{"compound": "TaRh", "space_group": "P4/mmm", "method": "r²SCAN", "formation energy [eV per atom]": -0.50}
{"compound": "GaKGeS4", "space_group": "I-4", "method": "PET-OMAD-S+D3(BJ) (machine-learned potential)", "formation energy [eV per atom]": -0.84}
{"compound": "ScPd5Si", "space_group": "P4/mmm", "method": "r²SCAN", "formation energy [eV per atom]": -0.85}
{"compound": "antiperovskite Sr3SnO", "space_group": "Pm-3m", "method": "r²SCAN", "formation energy [eV per atom]": -1.71}
{"compound": "L12 TaIr3", "space_group": "Pm-3m", "method": "PET-OMat-S (machine-learned potential)", "formation energy [eV per atom]": -0.69}
{"compound": "Ga3InZn2O8", "space_group": "R-3m", "method": "WC", "remark": "doubtful: it includes the strain energy of another functional's geometry", "formation energy [eV per atom]": -1.76}
{"compound": "stannite-type copper zinc silicon sulfide", "method": "r2SCAN+SOC", "formation energy [eV per atom]": -0.69}
{"compound": "InGaBi2S2", "space_group": "Cm", "method": "rVV10", "formation energy [eV per atom]": -0.38}
{"compound": "MoVSi4", "space_group": "C2/m", "method": "vdW-DF-C09", "remark": "doubtful: it includes the strain energy of another functional's geometry", "formation energy [eV per atom]": -0.52}
{"compound": "rhombohedral KNbO3", "space_group": "R3m", "lab value": "KNbO3 (orthorhombic perovskite, Amm2): formation enthalpy = -1336 kJ/mol, or -2.769 eV/atom (powder, 298 K, oxide melt solution calorimetry with thermochemical cycle)", "method": "RPA@r2SCAN", "remark": "doubtful: it includes the strain energy of another functional's geometry", "formation energy [eV per atom]": -2.70}
{"compound": "Mg2K2Si2O7", "space_group": "P-31m", "method": "TM", "formation energy [eV per atom]": -2.71}
{"compound": "GaAl5P5As", "space_group": "Cm", "method": "PBEsol", "formation energy [eV per atom]": -0.52}
{"compound": "CuTiSi2", "space_group": "P4/nmm", "method": "BLYP", "remark": "doubtful: it includes the strain energy of another functional's geometry", "formation energy [eV per atom]": -0.21}
{"compound": "Ti6GeSi", "space_group": "P-6m2", "method": "r²SCAN", "formation energy [eV per atom]": -0.47}
{"compound": "Ag2BaSiS3Se", "space_group": "Cm", "method": "r2SCAN+D3(BJ)", "remark": "doubtful: it includes the strain energy of another functional's geometry", "formation energy [eV per atom]": -1.06}
{"compound": "GaInIr2", "space_group": "P4/mmm", "method": "LDA", "remark": "doubtful: it includes the strain energy of another functional's geometry", "formation energy [eV per atom]": -0.26}
{"compound": "AlTi4C2S", "space_group": "P-6m2", "method": "WC", "formation energy [eV per atom]": -1.12}
{"compound": "AlAu2Zn", "space_group": "P6_3/mmc", "method": "SOGGA", "formation energy [eV per atom]": -0.24}
{"compound": "Ag3LiPd2Y6", "space_group": "I4mm", "method": "r²SCAN", "formation energy [eV per atom]": -0.47}
{"compound": "TeSe3O8", "space_group": "Pm", "method": "rVV10", "formation energy [eV per atom]": -0.84}
{"compound": "MgLu2Zn", "space_group": "Fm-3m", "method": "HSE06", "formation energy [eV per atom]": -0.19}
{"compound": "Zr3WSSe7", "space_group": "Pm", "method": "rVV10", "formation energy [eV per atom]": -0.97}
{"compound": "GaZnAu2Pb", "space_group": "P3m1", "method": "PBEsol+D3(BJ)", "remark": "doubtful: it includes the strain energy of another functional's geometry", "formation energy [eV per atom]": -0.02}
{"compound": "Cu6PdGe", "space_group": "P-6m2", "method": "r2SCAN+rVV10", "formation energy [eV per atom]": -0.05}
{"compound": "Y2La2O4TeSe", "space_group": "Amm2", "method": "SevenNet-l3i5 (machine-learned potential)", "formation energy [eV per atom]": -3.01}
{"compound": "Cr2MoVN4", "space_group": "P3m1", "method": "RPA@PBEsol", "remark": "doubtful: it includes the strain energy of another functional's geometry", "formation energy [eV per atom]": -0.59}
{"compound": "tantalum phosphide", "space_group": "I4_1md", "method": "SevenNet-l3i5 (machine-learned potential)", "formation energy [eV per atom]": -0.93}
{"compound": "ScRuNiGa", "space_group": "F-43m", "method": "RPA@r2SCAN", "formation energy [eV per atom]": -0.56}
{"compound": "NaBC", "space_group": "P-6m2", "method": "mBEEF", "formation energy [eV per atom]": -0.14}
{"compound": "PbZr3Ca4O12", "space_group": "Im-3m", "method": "BEEF-vdW", "formation energy [eV per atom]": -2.80}
{"compound": "Ag2In4Ni2Bi3Sb", "space_group": "C2", "method": "r²SCAN", "formation energy [eV per atom]": 0.11}
{"compound": "Al4CuIr", "space_group": "I422", "method": "LDA", "remark": "doubtful: it includes the strain energy of another functional's geometry", "formation energy [eV per atom]": -0.44}